Simulation summary

We ran PBEsol on B2 PdAl (remark: doubtful: the cell isn't fully relaxed) and found that its average volume per atom is 14.1 Å3/atom.
We ran PBEsol on AgAl (Pm) and found that its average volume per atom is 16.2 Å3/atom. Experiment gives AgAl (R-3m) a volume of 17.18 Å³/atom (diffraction).